| compound | symmetry | case | experiment | functional | result |
|---|---|---|---|---|---|
| Hf2CS2 | R-3m, No. 166 | - | - | r2SCAN | mass density 7.94 g/cm3; E_compound − E_competing phases 104 meV per atom; E_coh 6.66 eV per atom; DOS at the Fermi level 0.15 per eV per atom |
| crystal of SnSe with sodium doping of 10^19.03 per cm³, thermally annealed at 250 °C following 380 °C growth at anion share 1 under hydrogen at 10^−2 bar | - | - | - | VASP (PBEsol with hybrid band edges) | log10 of the hole concentration in cm⁻³ 19.04; log₁₀(compensating charge density/cm⁻³) 12.97; decimal logarithm of the solubility in atoms per cubic centimetre 19.72; dopant chemical potential relative to saturation -0.193 eV |
| BaGe2H | P3m1, No. 156 | - | - | r2SCAN+rVV10 | mass density 5.44 g/cm3; E_coh 3.60 eV per atom; DOS at the Fermi level 0.35 per eV per atom |
| YCu2 | Imma, No. 74 | - | - | r2SCAN+rVV10 | mass density 6.88 g/cm3; E_compound − E_competing phases -27 meV per atom; E_coh 4.44 eV per atom; DOS at the Fermi level 0.62 per eV per atom |
| layered perovskite K2ZnF4 | - | - | volume 15.42 Å³/atom (diffraction) | r2SCAN+rVV10 | volume per atom 15 Å^3/atom |
| Pt/Rh/Ru(0001) surface strained by −1.2% | - | - | - | RPBE with the computational hydrogen electrode | overpotential for oxygen electroreduction 0.554 V; hydrogen overvoltage 0.14 V |
| BaSrPtBi | F-43m, No. 216 | (1 1 1) face | - | r2SCAN | specific surface energy 0.1 J/m² |
| Cu(0.12% Zr) alloy with 150 nm grains separated by Σ5(100) twist boundaries | - | - | - | VASP (PBEsol) with Borisov's relation | host-metal activation energy in the covered boundary 1.24 eV; grain-interior solute concentration 0.072 at%; segregation energy (E_segr) -0.983 eV; log₁₀(tf/h) 5.92 |